Simulation summary

| Crystal | Space group | System | Theory | Result | measured |
|---|---|---|---|---|---|
| TiCu2Cs2Te4 | P42/mcm | - | PBE | formation energy -0.73 eV/atom | - |
| Al2Zn5Ba6Si7 | P3m1 | - | r2SCAN | density 4.41 g/cm³; energy above competing phases 73 meV/atom; cohesive energy 3.34 eV/atom; states at Fermi level 0.48 per eV per atom | - |
| VOF | Pnma | - | r2SCAN+U fit to orders | magnon bandwidth by the fit to orders 189 meV; Curie-Weiss temperature by the fit to orders 424 K; spin-wave stiffness by the fit to orders 120 meV Å² | VOF (rutile, P42/mnm): Curie-Weiss temperature -10 K |
| La3BiS6 | P21/m | gap: HSE06, wavelength: 589, thickness: 500 | an independent-particle absorption spectrum (r2SCAN+rVV10, shifted to HSE06's gap) | theoretical height of the onset of absorption above the band gap 0.46 eV; spread of the onset of absorption between polarisations 0.69 eV; absorption coefficient at 589 nm 0.65 per μm; limiting solar efficiency of a film 500 nm thick 16.2 % | - |
| Cu3PSe4 | Pmn21 | - | HSE06 | theoretical band gap 1.07 eV | optical gap 1.4 eV (at room temperature, by diffuse reflectance, on a powder) |
| TlFeO2 | R3 | - | r2SCAN+U | volume 18.2 Å³/atom | - |
| GaTl2CsF6 | Cm | - | HSE06 | volume 19.6 Å³/atom | - |
| LaAgOS | P4/nmm | - | r2SCANh | formation energy -2.27 eV/atom | - |
| KFeCl4 | I-4 | - | r2SCAN+U | density 2.22 g/cm³; energy above competing phases 25 meV/atom | - |
| Ba4S3Cl2 | Cmcm | - | HSE06 | theoretical band gap 3.23 eV | - |
| FeYN2 | I-42d | - | r2SCAN+rVV10 | theoretical least direct gap 0.88 eV | - |
| LuNi4SnB | F-43m | - | r2SCAN | formation energy -0.09 eV/atom | - |
| CuLaBaS3 | Pnma | - | r2SCAN | volume 23.8 Å³/atom | - |
| cubic vacancy-ordered double perovskite SnRb2I6 | - | - | PBE | volume 46.5 Å³/atom | volume 43.36 Å³/atom (diffraction) |
| Ni2Co3Y | Cmmm | - | r2SCAN | volume 13.6 Å³/atom | - |
| TiHgTl2Se4 | P2/m | - | r2SCAN+rVV10 | net magnetic moment 0.00 μB/atom | - |